r2SCAN+rVV10 run on ZrCl4 in Cmmm finished: volume = 26.5 Å³ per atom [experiment: ZrCl4 (P2/c): volume 27.82 Å³/atom (diffraction)]